DFT results

| formula | space group | system | theory | remark | result | lab value |
|---|---|---|---|---|---|---|
| GeSi3 | P-4m2 | Co substituting for Si (next to 4 Si), 1 in 24 | DFT-HSE06 | doubtful | total spin magnetic moment of the cell 1 μ_B; highest spin magnetic moment among all atomic sites 1.347 μ_B | - |
| orthorhombic HfNZr | Pmn2$_1$, No. 31 | - | DFT-PBE | - | near-Fermi-level density of states (DOS, window half-width ≈ 0.4 eV) 0.461 states/eV per atom | - |
| cubic perovskite F$_3$KNi | - | $\mathrm{Ba_{K}}$, 25% Ba | DFT-PBEsol | doubtful: the cells may be in different spin or electronic states, so their differences needn't come from the stated change | lattice constant a 4.056 Å; avg. dopant–NN distance (12 neighbors) 2.807 Å; relative change in volume per atom 8.051 % | - |
| (11-20)-oriented rhombohedral ordered Mg$_{0.2}$Zn$_{0.8}$S surface | R3m, No. 160 | 7.6 Å film | PBEsol+D3(BJ) | - | calculated bandgap energy 3.01 eV | - |
| orthorhombic ordered TiGa$_{0.25}$Al$_{0.75}$ | Pmmm, No. 47 | - | DFT-r2SCAN | - | E$_{form}$ -0.47 eV atom⁻¹ | - |
| (11-20)-oriented rhombohedral AlAsBN surface | R3m, No. 160 | 9.8 Å film | DFT-PBEsol | - | specific surface energy 1.19 J/m² | - |
| CoAgCu2 | Pmm2 | - | MACE-MPA-0 (machine-learned potential) | - | polycrystalline shear modulus in the Voigt-Reuss-Hill approximation 42.64 GPa; Hill-averaged Young's modulus 114.9 GPa; ν (Hill average) 0.347 | - |
| Sn2SSe | Pmc21 | sheet, 1 layer | DFT-r2SCAN | - | CBM depth below vacuum 3.16 eV | - |
| (010)-oriented orthorhombic Br$_3$CsPb surface | - | 6.8 Å film | DFT-HSE06 | - | calculated smallest direct gap 4.423 eV | - |
| (110)-oriented tetragonal Fe$_2$MnNi surface | P4/mmm, No. 123 | 3.4 Å film | DFT (LDA) | - | near-Fermi-level density of states (DOS, window half-width ≈ 0.2 eV) 1.595 states/eV per atom; DOS spin polarization near E$_F$ -24.82 %; highest spin magnetic moment among all atomic sites 2.792 μ_B | - |
| trigonal Al$_4$As$_3$B$_2$Sb$_3$ | P3m1, No. 156 | $\mathrm{Sn_{Sb}}$ (next to 4 Al), 1 in 9 | revPBE | - | calculated energy gap between occupied and unoccupied states 0.000 eV | - |
| Hg3SeTe2 | I-4m2 | (100) surface, 9.0 Å film | DFT-PBE | - | VBM depth below vacuum 4.95 eV | - |
| Al$_2$Cu | - | film with its surfaces parallel to the (100) planes, about 13 Å thick | DFT-PBEsol | doubtful | near-Fermi-level density of states (DOS, window half-width ≈ 0.2 eV) 0.362 states/eV per atom | - |
| Al3As2P | Cmc21 | - | revPBE | - | atomic volume 22.9 Å^3/atom | - |
| FeCo3PtNi3 | P-4m2 | Cu substituting for Co (next to 4 Co, 4 Ni and 4 Pt), 1 in 12 | DFT-r2SCAN | - | near-Fermi-level density of states (DOS, window half-width ≈ 0.4 eV) 0.772 states/eV per atom; DOS spin polarization near E$_F$ -64.44 %; total spin magnetic moment of the cell 42.19 μ_B; highest spin magnetic moment among all atomic sites 2.987 μ_B | - |
| Ba2SnPbO6 | I4/m | (100) surface, 11.8 Å film | PBE0@PBE | - | VBM depth below vacuum 7.60 eV | - |
| hexagonal NRe$_2$ | P6$_3$/mmc, No. 194 | $\mathrm{F_{N}}$, 1 in 8 | DFT-PBE | - | near-Fermi-level density of states (DOS, window half-width ≈ 0.4 eV) 0.381 states/eV per atom | - |
| NaCrSe2 | R-3m | - | r2SCAN+rVV10 | - | highest spin magnetic moment among all atomic sites 2.957 μ_B | ordered moment 2.3 μB (for Cr, neutron diffraction) |
| (110)-oriented orthorhombic Fe$_2$PdPt surface | Pmmm, No. 47 | 8.8 Å film | DFT-PBE | - | specific surface energy 1.71 J/m² | - |
| tetragonal FeNi$_3$ | I4/mmm, No. 139 | - | DFT-PBEsol | - | net spin moment 1.13 μ_B/atom | FeNi3 (Pm-3m): saturation moment per atom 1.183 μB (magnetic induction) |
| Li2Ag2Cl3Br | R3m | - | DFT-PBEsol | - | lattice constant a 3.787 Å; unit cell dimension c 37.25 Å; volumetric mass density 4.478 g/cm3; mean nearest-neighbour distance 2.635 Å; shortest interatomic distance 2.574 Å | - |
| monoclinic HfO$_2$ | P2$_1$/c, No. 14 | neutral $\mathrm{V_{O}}$ (4-fold site), 24-atom cell | DFT-PBEsol | - | average nearest-neighbor outward relaxation at the defect site -0.005 Å; max. displacement of host atoms 0.048 Å | - |
| (010)-oriented monoclinic ordered Sn$_{0.25}$Ge$_{0.75}$Se$_{0.5}$Te$_{0.5}$ surface | Cm, No. 8 | 10.3 Å film | DFT (LDA) | - | VBM depth below vacuum 4.82 eV | - |
| rock-salt SnSe | Fm-3m | (110) surface, 6.4 Å film | DFT-PBEsol | - | work function φ 4.14 eV | SnSe (Pnma): work function 3.9 eV |
| NbReSi | P31m | - | DFT-PBEsol | - | near-Fermi-level density of states (DOS, window half-width ≈ 0.4 eV) 0.567 states/eV per atom | - |
| C | R-3m | sheet, 3 layers | HSEsol | doubtful | work function φ 4.41 eV | C (graphene, P63/mmc): work function 4.34 eV (monolayer, film) |
| monoclinic BNa$_3$P$_2$ | P2$_1$/c, No. 14 | $\mathrm{Se_{P}}$ (site 2 of 2), 1 in 8 | optB88-vdW | doubtful: it includes the strain energy of another functional's geometry | substitution energy E$_{sub}$ 0.56 eV | - |
| TiNbN2 | Pmm2 | - | DFT-PBE | - | lattice constant a 2.793 Å; lattice parameter b 2.929 Å; unit cell dimension c 5.082 Å | - |
| Bi$_3$SbTe$_6$ | - | neutral $\mathrm{V_{Te}}$ (site 4 of 6) in a sheet, 20-atom cell | PBEsol+D3(BJ) | - | calculated energy gap between occupied and unoccupied states 0.139 eV | - |
| Ni3Sb4 | C2/m | - | DFT-PBEsol | - | lattice constant a 12.20 Å; lattice parameter b 4.003 Å; unit cell dimension c 5.419 Å; volumetric mass density 8.633 g/cm3; mean nearest-neighbour distance 2.579 Å; lattice parameter β (conventional cell) 105.4 degrees | - |
| rhombohedral Ag$_3$SbSe$_3$ | R3c, No. 161 | $\mathrm{Cd_{Sb}}$, 1 in 4 | MS2 | - | calculated widest band gap in the vicinity of the Fermi level 0.975 eV; calculated energy gap between occupied and unoccupied states 0.000 eV | - |
| trigonal GeSeSn$_2$Te$_2$ | P3m1, No. 156 | neutral $\mathrm{V_{Sn}}$ (next to 6 Te), 24-atom cell | DFT-r2SCAN | - | calculated widest band gap in the vicinity of the Fermi level 0.620 eV; calculated energy gap between occupied and unoccupied states 0.000 eV | - |